Calculated properties

r2SCAN meta-GGA run on W15Mo16Fe (space group F-43m, no. 216), iron dissolved at low concentration (remark: with the Fe on Mo) finished: heat of solution of the dopant = 0.67 eV, heat of solution of the dopant at saturation = 0.67 eV, change of volume by one atom of the dopant = -2.8 Å³, binding energy of the dopant with a vacancy = -0.02 eV
r2SCAN meta-GGA run on FePd5 (space group Cmmm, no. 65) finished: formation energy = -0.14 eV per atom
r2SCAN meta-GGA run on Hf8C2N3 (space group C2/m, no. 12) finished: density = 13.10 g/cm³, energy above competing phases = 90 meV/atom, cohesive energy = 7.40 eV/atom, states at Fermi level = 0.37 per eV per atom
r2SCAN meta-GGA run on YPt2B (space group P6222, no. 180) finished: volume = 16.3 Å³ per atom
an estimate of Ce³⁺'s light (PBEsol ΔSCF and a learned potential's force constants, scaled to measurement) run on Sr3Ga3Ge2SbO14 (space group P321, no. 150) finished: estimated energy of Ce³⁺'s 5d-4f emission = 2.93 eV
DFT (PBEsol) run on Ca2ZnSi2O7 (space group P-421m), compare: mixture finished: volume in PBEsol = 12.61 Å³ per atom, formation energy in PBEsol = -2.812 eV per atom [lab value: volume 12.80 Å³/atom (diffraction)]
r2SCAN meta-GGA run on Nb15PbB16 (space group Cmm2, no. 35) finished: shear modulus = 176 GPa, Young's modulus = 428 GPa
r2SCAN+U run on BeNi7Al16O32 (space group Cm) finished: bulk modulus = 210 GPa
r2SCAN+rVV10 run on CuMg2InTe4 (space group I-42m, no. 121) finished: volume = 31.8 Å³ per atom
r2SCAN+rVV10 run on In16BiAs15 (space group I-43m, no. 217) finished: shear modulus = 27 GPa, Young's modulus = 71 GPa
r2SCAN+rVV10 run on NaUCl6 (space group C2/m, no. 12) finished: barrier to sliding = 3.85 meV/Å², barrier to sliding, at the harder gap if there are two = 3.85 meV/Å²
r2SCAN meta-GGA run on In3Se4 (space group C2/m, no. 12) finished: shear modulus = 15 GPa, Young's modulus = 38 GPa